DFT results

rocksalt sodium fluoride in Fm-3m by revPBE+D3 → lattice parameter a 4.658 Å; vs measured: a = 4.634 Å (303 K, diffraction)
OsGe2 (osmium digermanide) in C2/m by B3LYP → cell volume per atom 16.3 Å³ per atom
YTe3 (yttrium tritelluride) in Cmcm by vdW-DF3-opt2 → ΔEf -0.96 eV per atom
tetragonal BiOBr in P4/nmm by r2SCANh → ΔEf -1.22 eV per atom; vs measured: formation enthalpy = -297 kJ/mol
Sr (strontium) in Fm-3m by LAK → cell volume per atom 57.2 Å³ per atom; vs measured: volume = 56.32 Å³/atom (diffraction)
zinc silicate-I by vdW-DF-cx → ΔEf -2.10 eV per atom; vs measured: formation enthalpy = -1636.8 kJ/mol (phenakite type)
CsTmZnTe3 in Cmcm by r2SCAN0 (remark: 4f levels left out) → calculated electronic band gap 3.05 eV
Rh2VSn in I4/mmm by PBEsol → lattice parameter a 4.018 Å, lattice constant c 7.333 Å; vs measured: a = 4.062, c = 7.291 Å (tetragonally distorted Heusler)
VOCl (vanadium(III) oxide chloride) in Pmmn by BEEF-vdW → net spin moment 0.67 μ_B/atom
Fe2(SeO3)3 (ferric selenite) in P63/m by r2SCANh → calculated minimum direct energy gap 3.26 eV
B1 manganese monoxide by r2SCAN → lattice parameter a 4.416 Å; vs measured: a = 4.426 Å (rock salt, 298 K, X-ray diffraction)
Magnéli phase tetratitanium heptoxide by BLYP → net spin moment 0.08 μ_B/atom